{"formula": "Nb5Ta2N7", "sg": "C2/m, No. 12", "xc": "DFT (PBEsol)", "atomic volume [Å³ per atom]": 10.5}
{"formula": "TiZrPb2O6", "sg": "Pmm2, No. 25", "xc": "MACE-MPA-0 (machine-learned potential)", "remark": "doubtful: it relaxed to a cell whose proportions differ from the given one's by over 8%", "atomic volume [Å³ per atom]": 14.7}
{"formula": "Pb2GeSi", "sg": "R3m, No. 160", "xc": "PET-OMat-S (machine-learned potential)", "atomic volume [Å³ per atom]": 32.3}
{"formula": "PtSi", "sg": "P2_13, No. 198", "measured": "PtSi (Pnma): volume = 14.79 Å³/atom (diffraction)", "xc": "r2SCAN meta-GGA", "atomic volume [Å³ per atom]": 15.0}
{"formula": "Cd2SeTe", "sg": "R3m, No. 160", "case": "+2% biaxial strain in the (0001) plane", "xc": "DFT (PBE)", "atomic volume [Å³ per atom]": 33.7}
{"formula": "2H-SnS2", "sg": "P-3m1, No. 164", "case": "-2.4% biaxial strain in the (0001) plane", "xc": "PBE+D3(BJ)", "atomic volume [Å³ per atom]": 21.9}
{"formula": "AgKBr2", "sg": "P-3m1, No. 164", "xc": "DFT (PBEsol)", "atomic volume [Å³ per atom]": 28.1}
{"formula": "NbCrN2", "sg": "P4/mmm, No. 123", "case": "+0.8% uniaxial strain along [001]", "xc": "MACE-MPA-0 (machine-learned potential)", "atomic volume [Å³ per atom]": 10.1}
{"formula": "PbGe3", "sg": "R3m, No. 160", "xc": "PET-OMAD-S (machine-learned potential)", "atomic volume [Å³ per atom]": 27.2}
{"formula": "Ti2PtPdSi4", "sg": "Pm", "case": "-1.2% biaxial strain in the (100) plane", "xc": "MACE-MPA-0 (machine-learned potential)", "remark": "doubtful: it relaxed to a cell whose proportions differ from the given one's by over 8%", "atomic volume [Å³ per atom]": 15.6}
{"formula": "ReMoS4", "sg": "R3m, No. 160", "case": "at 1.5 GPa", "xc": "rev-vdW-DF2", "atomic volume [Å³ per atom]": 17.1}
{"formula": "CoRuSi", "sg": "Pm, No. 6", "xc": "r2SCAN+rVV10", "atomic volume [Å³ per atom]": 11.8}
{"formula": "rutile SnO2", "sg": "P4_2/mnm, No. 136", "case": "-1% biaxial strain in the (001) plane", "measured": "unstrained SnO2 (P42/mnm): volume = 11.91 Å³/atom (diffraction)", "xc": "rigid-ion Morse (force field)", "atomic volume [Å³ per atom]": 11.8}
{"formula": "Al4Rh6YLa", "sg": "P6/mmm, No. 191", "xc": "rev-vdW-DF2", "atomic volume [Å³ per atom]": 17.3}
{"formula": "Hf6CN5", "sg": "C2/m", "case": "-1.6% uniaxial strain along [100]", "xc": "r2SCAN meta-GGA", "atomic volume [Å³ per atom]": 11.5}
{"formula": "zinc-blende BeSe", "sg": "F-43m, No. 216", "case": "-2.4% uniaxial strain along [111]", "xc": "DFT (PBEsol)", "atomic volume [Å³ per atom]": 16.6}
{"formula": "SnZr3Ba4O12", "sg": "P4/mmm, No. 123", "xc": "MACE-MPA-0 (machine-learned potential)", "atomic volume [Å³ per atom]": 15.3}
{"formula": "HfZrPb2O6", "sg": "Pmm2, No. 25", "case": "-1% biaxial strain in the (001) plane", "xc": "MACE-MPA-0 (machine-learned potential)", "atomic volume [Å³ per atom]": 14.8}
{"formula": "fluorite-type CoSi2", "sg": "Fm-3m", "case": "-0.8% biaxial strain in the (001) plane", "measured": "unstrained CoSi2 (Fm-3m): volume = 12.87 Å³/atom (diffraction)", "xc": "DFT (PBEsol)", "atomic volume [Å³ per atom]": 12.4}
{"formula": "Mn", "sg": "Fm-3m, No. 225", "measured": "Mn (I-43m): volume = 12.21 Å³/atom (298 K, diffraction)", "xc": "DFT (PBEsol)", "atomic volume [Å³ per atom]": 10.3}
{"formula": "Ni6FeMn", "sg": "Fm-3m, No. 225", "xc": "PET-OMat-S (machine-learned potential)", "atomic volume [Å³ per atom]": 11.2}
{"formula": "InNiBr3", "sg": "Pnma", "xc": "DFT (PBEsol)", "atomic volume [Å³ per atom]": 24.6}
{"formula": "AlScYN3", "sg": "Imm2, No. 44", "case": "+2.4% uniaxial strain along [001]", "xc": "PET-OMAD-S (machine-learned potential)", "atomic volume [Å³ per atom]": 11.5}
{"formula": "Cu3AgOS", "sg": "R3m, No. 160", "xc": "DFT (PBE)", "atomic volume [Å³ per atom]": 17.2}
{"formula": "Ni3CoTi4Si4", "sg": "Pm, No. 6", "xc": "r2SCAN meta-GGA", "atomic volume [Å³ per atom]": 12.9}
{"formula": "Pb4Pt", "sg": "Ccce, No. 68", "measured": "Pb4Pt (P4/nbm): volume = 26.55 Å³/atom (diffraction)", "xc": "revTPSS", "atomic volume [Å³ per atom]": 26.8}
{"formula": "wurtzite InP", "measured": "InP (F-43m): volume = 25.27 Å³/atom (diffraction)", "xc": "r2SCAN meta-GGA", "atomic volume [Å³ per atom]": 25.7}
{"formula": "Pt2Ru2GeSi3", "sg": "Pm", "case": "+1.5% biaxial strain in the (001) plane", "xc": "PET-OMAD-S (machine-learned potential)", "atomic volume [Å³ per atom]": 14.5}
{"formula": "Co6HfGe4Si2", "sg": "P-6m2, No. 187", "case": "+1% biaxial strain in the (11-20) plane", "xc": "r2SCAN meta-GGA", "atomic volume [Å³ per atom]": 12.6}
{"formula": "Nb2SnNiO8", "sg": "C2/m, No. 12", "case": "-1% biaxial strain in the (001) plane", "xc": "DFT (PBE)", "atomic volume [Å³ per atom]": 13.8}
{"formula": "Ga4P3As", "sg": "Cm, No. 8", "case": "+3% uniaxial strain along [010]", "xc": "DFT (PBE)", "atomic volume [Å³ per atom]": 21.9}
{"formula": "SnCu3", "sg": "P6_3/mmc, No. 194", "case": "+3% uniaxial strain along [1-100]", "measured": "unstrained SnCu3 (Cmcm): volume = 14.29 Å³/atom (293 K, diffraction)", "xc": "r2SCAN meta-GGA", "atomic volume [Å³ per atom]": 14.2}